{"compound": "CoPt2Ni", "space_group": "Pmmm", "system": "(110) surface, 8.7 Å film", "method": "DFT-r2SCAN", "WF [eV]": 5.08}
{"compound": "Ga1 In1 O3", "space_group": "R-3", "system": "(0001) face, 9.4 Å thick film", "method": "DFT-PBE", "remark": "doubtful: it includes the strain energy of another functional's geometry", "surface formation energy [J/m2]": 1.11}
{"compound": "As5 Ga3 In2", "space_group": "R3m", "system": "(11-20) face, 8.3 Å thick film", "method": "optB88-vdW", "theoretical VBM–CBM gap [eV]": 1.03, "experimental value": "Ga0.6In0.4As (alloy, F-43m): band gap 0.9 eV (polycrystal, direct, n-type, extrapolated to 0 K, optical absorption)"}
{"compound": "As2 Hf1 Ni4", "space_group": "P42/mnm", "system": "(001) face, 9.4 Å thick film", "method": "r2SCAN+rVV10", "N(E) within ~0.2 eV of EF [states/eV per atom]": 0.772}
{"compound": "Bi1 Pd1 Sb1", "space_group": "P-1", "method": "AM05", "N(E) within ~0.2 eV of EF [states/eV per atom]": 0.413}
{"compound": "FeB-type YPt", "space_group": "Pnma", "system": "(010) face, 6.7 Å thick film", "method": "DFT-PBEsol", "surface formation energy [J/m2]": 1.50}
{"compound": "Ge2 Mg1 Sc1", "space_group": "Amm2", "system": "(010) face, 4.0 Å thick film", "method": "PET-OMat-S (machine-learned potential)", "surface formation energy [J/m2]": 1.04}
{"compound": "Heusler TiFe2Sn", "space_group": "Fm-3m", "method": "DFT (LDA)", "mean atomic volume [Å^3/atom]": 12.9, "experimental value": "volume 14.01 Å³/atom (diffraction)"}
{"compound": "C1 Hf1 N1 Ti1", "space_group": "P4/mmm", "system": "(110) face, 6.7 Å thick film", "method": "DFT-PBE", "N(E) within ~0.2 eV of EF [states/eV per atom]": 0.315}
{"compound": "Ge1 O8 Si1 Sn2", "space_group": "Immm", "method": "DFT (LDA)", "harmonic mean of the directional hole effective masses [m0]": 1.301, "Hill shear modulus [GPa]": 120.7, "modulus of elasticity (Hill average) [GPa]": 310.8, "ω_max(Γ) of the simulation cell [cm-1]": 823.8, "energy relative to the composition-weighted average of SnSiO4 and SnGeO4 in their Cmmm forms [meV/atom]": 2.771}
{"compound": "2H-MoTe2", "space_group": "P63/mmc", "system": "sheet, 3 layers", "method": "DFT (LDA)", "VBM depth below vacuum [eV]": 4.98, "experimental value": "MoTe2 (P63/mmc): ionisation energy 4.9 eV ((0001) face, photoemission)"}
{"compound": "Ag1 Cl6 Cs1 K1 Sb1", "space_group": "F-43m", "method": "DFT-PBE", "remark": "doubtful: it includes the strain energy of another functional's geometry", "energy relative to the composition-weighted average of Cs2AgSbCl6 and K2AgSbCl6 in their Fm-3m forms [meV/atom]": 0.887}